First-principles data

Formula; Symmetry; System; Functional; Remark; Formation enthalpy [eV/atom]; measured
Sr2NF; Fd-3m; -; r²SCAN; -; -2.07; -
Ir0.492Ag0.508; Fm-3m, #225; random solid solution; r²SCAN; -; 0.37; -
monoclinic GaP3O9; P21/c, #14; -; r²SCAN; -; -2.29; -
monoclinic Ga2Ca3P4; C2/c, #15; -; r²SCAN; -; -1.05; -
MnPt3Se8; R-3m; -; r2SCAN+rVV10; -; -0.47; -
CePdTl; P-62m; -; r²SCAN; -; -0.69; -
Mo3.75Ta1.25Si3; I4/mcm, #140; random solid solution; r²SCAN; -; -0.46; -
LaSb0.244P0.756; Fm-3m; random alloy; r2SCAN+rVV10; -; -1.71; -
(Mg0.619Pd0.381)2Si; Fm-3m, #225; random solid solution; r²SCAN; The cell didn't keep the structure that is given, since its atoms moved up to 1.2 Å from their sites, so its values are those of a distorted form; -0.28; -
orthorhombic Sr2GeO4; Pna21, #33; -; r²SCAN; -; -2.75; -
hexagonal ScS; P63/mmc, #194; -; r²SCAN; -; -2.12; ScS (Fm-3m): formation enthalpy -413 kJ/mol (powder, 298 K, mass-loss Knudsen effusion)
Zr2.25Rh0.75N4; Pnma; random alloy; r²SCAN; -; -1.12; -